Simulation summary

We ran r²SCAN on V3W3Si2 (R32) and found that its rigidity modulus is 153 GPa, its modulus of elasticity is 384 GPa, its ν is 0.25, its density is 11.5 g cm⁻³, its modulus of hydrostatic compression is 256 GPa and its A^U is 0.10.
When TiW3Fe8 (P3m1) is calculated with r²SCAN, the rigidity modulus is 107 GPa, the modulus of elasticity is 272 GPa, the ν is 0.27, the density is 11.2 g cm⁻³, the modulus of hydrostatic compression is 200 GPa and the A^U is 0.06.
We ran r²SCAN on LaMg4Ni (Pmma, #51) and found that its rigidity modulus is 17.9 GPa, its modulus of elasticity is 47.6 GPa, its ν is 0.33, its density is 3.58 g cm⁻³, its modulus of hydrostatic compression is 47.0 GPa and its A^U is 7.2.
We ran r²SCAN on NbNi6Al (P4/mmm, #123) and found that its rigidity modulus is 109 GPa, its modulus of elasticity is 280 GPa, its ν is 0.28, its density is 8.54 g cm⁻³, its modulus of hydrostatic compression is 216 GPa and its A^U is 0.57.
We ran r2SCAN+rVV10 on C16H38I2N4O2 (P-1, #2) and found that its rigidity modulus is 6.4 GPa, its modulus of elasticity is 16.5 GPa, its ν is 0.29, its density is 1.77 g cm⁻³, its modulus of hydrostatic compression is 13.2 GPa and its A^U is 0.99.
When Heusler Ru2TiSi is calculated with r²SCAN, the rigidity modulus is 149 GPa, the modulus of elasticity is 377 GPa, the ν is 0.26, the density is 8.72 g cm⁻³, the modulus of hydrostatic compression is 266 GPa and the A^U is 0.08.
We ran r²SCAN on AgRuTeO6 (P-31c, #163) and found that its rigidity modulus is 31.6 GPa, its modulus of elasticity is 84.3 GPa, its ν is 0.33, its density is 6.15 g cm⁻³, its modulus of hydrostatic compression is 63.4 GPa and its A^U is 3.6.
When pyrochlore yttrium dititanate is calculated with r²SCAN, the rigidity modulus is 111 GPa, the modulus of elasticity is 281 GPa, the ν is 0.27, the density is 4.98 g cm⁻³, the modulus of hydrostatic compression is 204 GPa and the A^U is 0.02. When Y2Ti2O7 (Fd-3m) is measured, the density is 5.03 g/cm³ (pyrochlore, directly measured density) and the bulk modulus is 204 GPa (high-pressure X-ray diffraction).
When La2BiNiO6 (P21/c) is calculated with r2SCAN+U, the rigidity modulus is 51.4 GPa, the modulus of elasticity is 138 GPa, the ν is 0.34, the density is 7.63 g cm⁻³, the modulus of hydrostatic compression is 141 GPa and the A^U is 0.20.
When Ba2ZnSe3 (Pnma, #62) is calculated with r2SCAN+rVV10, the rigidity modulus is 24.3 GPa, the modulus of elasticity is 61.2 GPa, the ν is 0.26, the density is 5.42 g cm⁻³, the modulus of hydrostatic compression is 42.2 GPa and the A^U is 0.24.
When barium aluminum tantalate (Fm-3m, #225) is calculated with r²SCAN, the rigidity modulus is 105 GPa, the modulus of elasticity is 264 GPa, the ν is 0.25, the density is 7.58 g cm⁻³, the modulus of hydrostatic compression is 178 GPa and the A^U is 0.64.
When La3Au4Si2 (C2/m, #12) is calculated with r²SCAN, the rigidity modulus is 37.3 GPa, the modulus of elasticity is 98.5 GPa, the ν is 0.32, the density is 9.81 g cm⁻³, the modulus of hydrostatic compression is 86.5 GPa and the A^U is 0.29.
When W2RhPt (P4/mmm, #123) is calculated with r²SCAN, the rigidity modulus is 170 GPa, the modulus of elasticity is 432 GPa, the ν is 0.27, the density is 18.5 g cm⁻³, the modulus of hydrostatic compression is 320 GPa and the A^U is 1.3.
We ran r²SCAN on Sr4Ru2O9 (P321, #150) and found that its rigidity modulus is 48.1 GPa, its modulus of elasticity is 123 GPa, its ν is 0.28, its density is 5.30 g cm⁻³, its modulus of hydrostatic compression is 94.0 GPa and its A^U is 0.08.
When V4GaAl4 (I4/mmm) is calculated with r²SCAN, the rigidity modulus is 80.1 GPa, the modulus of elasticity is 193 GPa, the ν is 0.21, the density is 4.79 g cm⁻³, the modulus of hydrostatic compression is 110 GPa and the A^U is 0.40.
When Y2ScTe (Amm2, #38) is calculated with r2SCAN+rVV10, the rigidity modulus is 35.6 GPa, the modulus of elasticity is 89.2 GPa, the ν is 0.25, the density is 5.32 g cm⁻³, the modulus of hydrostatic compression is 59.9 GPa and the A^U is 0.61.
We ran r²SCAN on Ba3Lu2O6 (I4/mmm, #139) and found that its rigidity modulus is 42.4 GPa, its modulus of elasticity is 111 GPa, its ν is 0.31, its density is 7.20 g cm⁻³, its modulus of hydrostatic compression is 96.2 GPa and its A^U is 0.58.
When MnNiRuZn (P4mm, #99) is calculated with r²SCAN, the rigidity modulus is 82.8 GPa, the modulus of elasticity is 215 GPa, the ν is 0.30, the density is 9.22 g cm⁻³, the modulus of hydrostatic compression is 176 GPa and the A^U is 1.5.
We ran r²SCAN on ScCo4Sn4Ge2 (I-42m, #121) and found that its rigidity modulus is 60.7 GPa, its modulus of elasticity is 157 GPa, its ν is 0.29, its density is 8.04 g cm⁻³, its modulus of hydrostatic compression is 125 GPa and its A^U is 0.63.
We ran r²SCAN on YAgOTe (P4/nmm, #129) and found that its rigidity modulus is 37.5 GPa, its modulus of elasticity is 96.7 GPa, its ν is 0.29, its density is 6.92 g cm⁻³, its modulus of hydrostatic compression is 76.0 GPa and its A^U is 0.39.
When YScMo2C3 (Cm) is calculated with r²SCAN, the rigidity modulus is 89.3 GPa, the modulus of elasticity is 228 GPa, the ν is 0.28, the density is 6.12 g cm⁻³, the modulus of hydrostatic compression is 168 GPa and the A^U is 0.19.
We ran r²SCAN on La7NiRh4 (Cm, #8) and found that its rigidity modulus is 14.6 GPa, its modulus of elasticity is 40.3 GPa, its ν is 0.38, its density is 7.25 g cm⁻³, its modulus of hydrostatic compression is 55.7 GPa and its A^U is 1.5.
We ran r2SCAN+rVV10 on Ba2ScAlS5 (Cmc21, #36) and found that its rigidity modulus is 26.2 GPa, its modulus of elasticity is 66.8 GPa, its ν is 0.28, its density is 3.77 g cm⁻³, its modulus of hydrostatic compression is 49.0 GPa and its A^U is 0.90.
We ran r²SCAN on Sc2Ru6BC (Fm-3m, #225) and found that its rigidity modulus is 123 GPa, its modulus of elasticity is 315 GPa, its ν is 0.28, its density is 8.80 g cm⁻³, its modulus of hydrostatic compression is 236 GPa and its A^U is 0.33.